Calculated properties

According to DFT-r2SCAN, Ni2CoAl [I4/mmm, no. 139] has a magnetic moment per atom of 0.54 Bohr magnetons per atom.

As measured, YFeAl (MgZn2 type, P63/mmc) has a saturation moment per atom of 0.033 μB. At the DFT-r2SCAN level, YFeAl [Amm2] shows a magnetic moment per atom of 0.23 Bohr magnetons per atom.

At the DFT-r2SCAN level, Ag5Rh2F12 [C2/m] shows a magnetic moment per atom of 0.00 Bohr magnetons per atom.

At the DFT-r2SCAN level, MnPd3In [C2/c, no. 15] shows a magnetic moment per atom of 0.00 Bohr magnetons per atom.

According to DFT-r2SCAN, CrPt9Ga2 [P4/mmm, no. 123] has a magnetic moment per atom of 0.23 Bohr magnetons per atom.

As measured, Gd3NiSi2 (Pnma) has a net moment of 3.6 μB/atom (by magnetisation measurements, on an annealed sample). At the DFT-r2SCAN level, Gd3NiSi2 [Pnma, no. 62] shows a magnetic moment per atom of 3.72 Bohr magnetons per atom.

According to r2SCAN+rVV10, PbCeCu2Cl8 [P-1] has a magnetic moment per atom of 0.00 Bohr magnetons per atom.

At the r2SCAN+rVV10 level, EuYAuTe3 [Cmcm, no. 63] shows a magnetic moment per atom of 1.17 Bohr magnetons per atom.